DFT results

| compound | space group | system | method | volume [Å³ per atom] | measured |
|---|---|---|---|---|---|
| SnSiO4 | #65 | -0.8% [100] uniaxial strain | rigid-ion Morse (force field) | 10.1 | - |
| Cu2ZnSnSSe3 | #8 | +1% isotropic strain within the (001) plane | PBE+D3 | 22.6 | - |
| cubic GaN | - | +2% isotropic strain within the (110) plane | r2SCAN | 11.7 | unstrained GaN (P63mc): volume 11.52 Å³/atom (diffraction) |
| sodium nickel vanadium oxide (Na2NiV3O10) | #6 | - | PBE+U | 13.7 | - |
| Ge3Si3N8 | #5 | +2.4% [001] uniaxial strain | MACE-MPA-0 (machine-learned potential) | 10.8 | - |
| gallium aluminum phosphide (Ga2AlP3) | #156 | -1% isotropic strain within the (11-20) plane | PBE | 20.6 | - |
| barium zirconium hafnium oxide (Ba3ZrHf2O9) | #123 | +1% isotropic strain within the (001) plane | PET-OMat-S (machine-learned potential) | 15.2 | - |
| L10 NiPt | P4/mmm | - | r2SCAN | 13.1 | - |